{"compound": "K3TaSb2O9", "space_group": "Cmmm", "method": "PBEsol", "atomic volume [A^3/atom]": 12.6}
{"compound": "rock-salt RbF", "space_group": "Fm-3m", "method": "SevenNet-l3i5 (machine-learned potential)", "atomic volume [A^3/atom]": 23.7, "experiment": "volume = 22.43 Å³/atom (diffraction)"}
{"compound": "Ba2ZrTiO6", "space_group": "Fm-3m", "method": "PBEsol", "atomic volume [A^3/atom]": 13.8}
{"compound": "Ta₃MoS₈", "space_group": "Cm, monoclinic", "method": "PBE+D3(BJ)", "atomic volume [A^3/atom]": 18.3}
{"compound": "Sr₂HfZrO₆", "space_group": "I4/m, tetragonal", "method": "SevenNet-0 (machine-learned potential)", "atomic volume [A^3/atom]": 14.2}
{"compound": "BiSbTe3", "space_group": "C2/m", "method": "PET-OMat-S+D3(BJ) (machine-learned potential)", "atomic volume [A^3/atom]": 32.8}
{"compound": "ordered GeTe₀.₇₅S₀.₂₅", "space_group": "Pm3̄m, cubic", "method": "RPBE", "atomic volume [A^3/atom]": 26.2}
{"compound": "ZrVWC₂", "space_group": "R3m, rhombohedral", "method": "PBEsol", "atomic volume [A^3/atom]": 12.0}
{"compound": "TiTaRu2", "space_group": "P4/mmm", "method": "PBE", "atomic volume [A^3/atom]": 15.3}
{"compound": "Sr₂MgB₂O₆", "space_group": "C2/m, monoclinic", "method": "PBEsol", "atomic volume [A^3/atom]": 11.2, "experiment": "volume = 11.35 Å³/atom (113 K, diffraction)"}
{"compound": "rock-salt CsF", "space_group": "Fm3̄m, cubic", "method": "PET-MAD-S 1.6 (machine-learned potential)", "atomic volume [A^3/atom]": 27.2, "experiment": "volume = 27.11 Å³/atom (diffraction)"}
{"compound": "Na3AgO", "space_group": "Pm-3m", "method": "PBE", "atomic volume [A^3/atom]": 20.3}
{"compound": "Ag₃Al₄", "space_group": "C2/m, monoclinic", "method": "PBEsol", "atomic volume [A^3/atom]": 16.2}
{"compound": "Co3NiSi4", "space_group": "R3", "method": "MACE-MPA-0 (machine-learned potential)", "atomic volume [A^3/atom]": 10.8}
{"compound": "CoPd", "space_group": "P6̄m2, hexagonal", "method": "MACE-MPA-0 (machine-learned potential)", "atomic volume [A^3/atom]": 13.4}
{"compound": "CSi₅", "space_group": "C2/m, monoclinic", "method": "PBE", "atomic volume [A^3/atom]": 17.2}
{"compound": "TaVN₂", "space_group": "P6̄, hexagonal", "method": "PBE", "atomic volume [A^3/atom]": 10.7}
{"compound": "InAl₂N₃", "space_group": "P3m1, trigonal", "method": "r2SCAN", "atomic volume [A^3/atom]": 12.1}
{"compound": "ordered Bi₂S₁.₅Se₁.₅", "space_group": "C2/m, monoclinic", "method": "PBE+D3(BJ)", "atomic volume [A^3/atom]": 26.9}
{"compound": "zinc-blende HgS", "method": "PET-OMat-S+D3(BJ) (machine-learned potential)", "atomic volume [A^3/atom]": 25.9, "experiment": "volume = 25.05 Å³/atom (diffraction)"}
{"compound": "CeO2", "space_group": "I41/amd", "method": "PBE", "atomic volume [A^3/atom]": 18.3, "experiment": "CeO2 (Fm-3m): volume = 13.18 Å³/atom (298 K, diffraction)"}
{"compound": "Sb₂Te₃", "space_group": "R3̄m, rhombohedral", "method": "PBE+D3", "atomic volume [A^3/atom]": 32.8, "experiment": "volume = 31.97 Å³/atom (302 K, diffraction)"}
{"compound": "IrCoGeSi", "space_group": "P21", "method": "r2SCAN", "atomic volume [A^3/atom]": 12.9}
{"compound": "AuBr", "space_group": "P42/ncm", "method": "rev-vdW-DF2", "atomic volume [A^3/atom]": 27.5, "experiment": "volume = 28.02 Å³/atom (diffraction)"}
{"compound": "CoSi", "space_group": "Pnma, orthorhombic", "method": "PBEsol", "atomic volume [A^3/atom]": 11.3}
{"compound": "CuCr2S4", "space_group": "Fd-3m", "method": "SevenNet-0 (machine-learned potential)", "atomic volume [A^3/atom]": 17.1, "experiment": "volume = 16.88 Å³/atom (diffraction)"}
{"compound": "BiSbS₃", "space_group": "Cm, monoclinic", "method": "PET-MAD-S 1.6+D3(BJ) (machine-learned potential)", "atomic volume [A^3/atom]": 25.0}
{"compound": "Co₂PtAl", "space_group": "I4/mmm, tetragonal", "method": "PBEsol", "atomic volume [A^3/atom]": 12.3}
{"compound": "Ta₂W", "space_group": "Fmmm, orthorhombic", "method": "PBEsol", "atomic volume [A^3/atom]": 16.9}
{"compound": "orthorhombic tridymite (SiO₂)", "space_group": "C222₁, orthorhombic", "method": "PBEsol", "atomic volume [A^3/atom]": 15.4, "experiment": "volume = 15.08 Å³/atom (diffraction)"}
{"compound": "TiRuSi", "space_group": "Pnma, orthorhombic", "method": "PET-OMAD-S (machine-learned potential)", "atomic volume [A^3/atom]": 14.2, "experiment": "TiRuSi (Ima2): volume = 14.16 Å³/atom (diffraction)"}
{"compound": "Ba₂SrZr₂SnO₉", "space_group": "P3m1, trigonal", "method": "PBE", "atomic volume [A^3/atom]": 14.8}